Computed values

* PaSrCl6 (R-3, No. 148): r2SCAN+rVV10 atomic volume 31 Å³ per atom
* MnSr4As4 (P4_2/nmc, No. 137): r2SCAN+rVV10 atomic volume 29 Å³ per atom
* LiScSnF6 (P312): r²SCAN atomic volume 14 Å³ per atom
* AlV6Sb (Amm2, No. 38): r²SCAN atomic volume 14 Å³ per atom
* NpRb4O5 (I4, No. 79): r2SCAN+U atomic volume 21 Å³ per atom
* Rb2AgHCl6 (P21/c): r2SCAN+rVV10 atomic volume 26 Å³ per atom
* Ag3NbBr2Cl6 (C2/m): r2SCAN+rVV10 atomic volume 25 Å³ per atom
* Mn2MgCsI8 (R-3, No. 148): r2SCAN+U+rVV10 atomic volume 39 Å³ per atom
* AgMoO6As (P2_12_12_1, No. 19): r²SCAN atomic volume 14 Å³ per atom
* CuLaSrTe2Se (Cmcm, No. 63): r2SCAN+rVV10 atomic volume 29 Å³ per atom
* Pd7Pt5 (C2/m): r²SCAN atomic volume 15 Å³ per atom
* VN3S2Br2 (P-1, No. 2): r2SCAN+rVV10 atomic volume 20 Å³ per atom
* Sc5Mg4Hf (P4/mmm): r²SCAN atomic volume 23 Å³ per atom
* Sn3IrY4 (Pmm2, No. 25): r²SCAN atomic volume 26 Å³ per atom
* In4Ni15V (P4/mmm, No. 123): r²SCAN atomic volume 12 Å³ per atom
* CsRh2O4 (Pmmn): r²SCAN atomic volume 16 Å³ per atom
* RuGdB2 (Pnma, No. 62): r²SCAN atomic volume 13 Å³ per atom
* V2CoHgO7 (C2, No. 5): r2SCAN+U atomic volume 13 Å³ per atom
* GaBaF6 (R-3m, No. 166): r²SCAN atomic volume 14 Å³ per atom
* Zr2TiIr9 (P4/mmm): r²SCAN atomic volume 15 Å³ per atom
* ScBa3As3 (P2_1/c, No. 14): r2SCAN+rVV10 atomic volume 35 Å³ per atom
* CuCrHfS4 (Imma): r²SCAN atomic volume 19 Å³ per atom
* BiEr2Na3Te6 (C2/m, No. 12): r2SCAN+rVV10 atomic volume 31 Å³ per atom
* Pd2PrSi (Pnma, No. 62): r²SCAN atomic volume 19 Å³ per atom
* AlLa2Ca (P4/mmm, No. 123): r²SCAN atomic volume 35 Å³ per atom
* Sn7Pt2Ba3 (Cmmm, No. 65): r²SCAN atomic volume 29 Å³ per atom
* Sn6GaBa2 (Fm-3m, No. 225): r²SCAN atomic volume 31 Å³ per atom
* NbNd2KO6 (C2/m, No. 12): r²SCAN atomic volume 15 Å³ per atom
* GaAgP2O7 (P2_1/c, No. 14): r²SCAN atomic volume 12 Å³ per atom
* W3BC (Cmcm, No. 63): r²SCAN atomic volume 12 Å³ per atom
* Sr2Rh4Sn3Ge (P-4m2): r²SCAN atomic volume 21 Å³ per atom
* Pb8O13P2 (C2/m, No. 12): r2SCAN+rVV10 atomic volume 17 Å³ per atom [experiment: volume 16.77 Å³/atom (diffraction)]